Calculated properties

compound, space group, case, method, remark, result, experimental value
zirconium tantalum silicide ZrTaSi, Fmmm, -, DFT (PBEsol), -, lowest zone-center optical phonon frequency (negative if imaginary) 119.2 1/cm; electron-phonon coupling constant λ 0.365; electronic mean free path at room temperature 5.631 nm, -
Li2RbPS4, I-42m, -, hybrid DFT (HSE06), doubtful: it includes the strain energy of another functional's geometry, formation energy from the elements -1.05 eV/atom, -
lutetium gold oxide LuAuO2, R-3m, -, N12, -, cell volume per atom 15.5 Å^3/atom, -
LiRh6Si4, P-6m2, -, PET-MAD-S 1.6 (machine-learned potential), -, cell volume per atom 13.9 Å^3/atom, -
In4P2AsSb, P-42m, -, PET-OMAD-S (machine-learned potential), -, "single-crystal elastic constant C44 32.96 GPa; ν_H 0.296; Vickers hardness predicted by an empirical model 3.861 GPa; speed of sound (longitudinal, polycrystalline) 4.091 km s⁻¹; isotropic aggregate V_S 2.201 km s⁻¹; Debye characteristic temperature from elastic data 240.3 K", -
Mo-Pt compound MoPt2, Immm, "ε_[010] = -3%, uniaxial", AM05, -, cell volume per atom 14.6 Å^3/atom, unstrained MoPt2 (Immm): volume 15.06 Å³/atom (diffraction)
Ba4Ra2As3I3, P-1, -, DFT (r2SCAN), doubtful, hole conductivity effective mass (directional harmonic mean) 1.779 m₀, -
Ir-Zn-Cu-Ga compound IrZnCuGa, F-43m, -, DFT (r2SCAN), -, cell volume per atom 13.4 Å^3/atom, -
KCu3O2, P2, -, DFT (r2SCAN), -, formation energy from the elements -0.71 eV/atom, -
Cd4SSe2Te, R3m, -, r²SCAN+SOC, -, calculated bandgap energy 0.16 eV, -
CsSbO2, C2/c, -, PET-OMAD-S (machine-learned potential), without LO-TO splitting, highest phonon wavenumber at q = 0 (without LO–TO splitting) 593 1/cm, -
Cd2Sn2S3Se, Cm, on the lattice of Pb2Sn2S3Se, HISS, -, calculated lowest direct bandgap 1.802 eV, -